First-principles data

At the DFT (PBE) level, GaInSeTe [P6̄m2, no. 187] (at 1 GPa) shows a calculated electronic band gap of 0.0 eV.
According to optB88-vdW, Bi₃GeSbSe₇ [P3m1, no. 156] has a volume of 28 Å³ per atom.
At the DFT (PBE) level, BiO₄Sb [Cmmm, no. 65] (+2.4% uniaxial strain along [010], other dimensions held) shows an ε(0) of 32. In the lab, unstrained BiO4Sb (C2/c) shows a static permittivity of 20.1 (powder, dielectric measurement at 1 MHz).
According to DFT (PBEsol), Ga₅N₆Sc [Cm, no. 8] (on the lattice of Ga5AlN6) has an average nearest-neighbor distance ⟨dNN⟩ of 1.918 Å and a mean bond length between the Sc site and its 4 nearest neighbours of 2.030 Å.
According to PBE0, Al4P2BiSb [Pmm2] (-2.4% uniaxial strain along [010]) has a calculated minimum direct energy gap of 1.509 eV.
At the GW (G0W0@PBE) level, beta-MgCl2 [P-3m1] (+1% biaxial strain in the (0001) plane) shows a calculated electronic band gap of 8.0 eV. As measured, unstrained MgCl2 (R-3m) has a band gap of 9.2 eV.
At the DFT-LDA level, HfSe₈TaZr₂ [P2/m, no. 10] shows a density of states within about 0.4 eV of the Fermi energy of 0.292 states/eV per atom.
According to DFT (PBEsol), MnP-type GeNi (-2.4% biaxial strain in the (001) plane) has a distance from Ni to its farthest first-shell neighbor of 2.838 Å and an out-of-plane strain normal to (001) of 3.195 %.
At the PET-OMat-S (machine-learned potential) level, B₃Ga₂N₃P₂ [Cm, no. 8] (remark: without LO-TO splitting) shows a top zone-centre optical mode of 985 cm-1.
According to DFT (PBE), AlGaP₂ [R3m, no. 160] (+3.6% biaxial strain in the (0001) plane) has a strain energy Es of 29.18 meV atom⁻¹ and a mean in-plane normal stress in the tension-positive convention of 5.790 GPa.
At the PET-OMat-S (machine-learned potential) level, alpha-Ga₂O₃ (-1% biaxial strain in the (0001) plane) shows a volume of 10 Å³ per atom. In experiments on unstrained Ga2O3 (C2/m), the volume is 10.44 Å³/atom (273 K, diffraction).
According to DFT (PBE), Co₃Fe [P4/mmm, no. 123] (+2% biaxial strain in the (100) plane) has a cell length c of 7.278 Å, a ρ_calc of 8.382 g/cm³, an average nearest-neighbor distance ⟨dNN⟩ of 2.474 Å, a shortest Fe nearest-neighbour distance of 2.474 Å, a distance from Fe to its farthest first-shell neighbor of 2.591 Å and an out-of-plane strain normal to (100) of -1.386 %.
At the r2SCAN meta-GGA level, moganite (SiO2) [C2/c] (-1% uniaxial strain along [001]) shows a strain energy Es of 0.445 meV atom⁻¹ and an axial stress under uniaxial loading (tensile positive) of -0.644 GPa.
According to CHGNet 0.3.0+D3(BJ) (machine-learned potential), MoSe₄W [P6̄m2, no. 187] (-2.25% uniaxial strain along [0001]) (remark: without LO-TO splitting) has a top zone-centre optical mode of 304 cm-1.
According to PET-OMat-S (machine-learned potential), GaIn5N6 [P3m1] has a volume of 15 Å³ per atom.
According to DFT (PBEsol), SSeSn₂ [P3m1, no. 156] (on the lattice of Pb2SSe) has a density of states within about 0.2 eV of the Fermi energy of 0.094 states/eV per atom.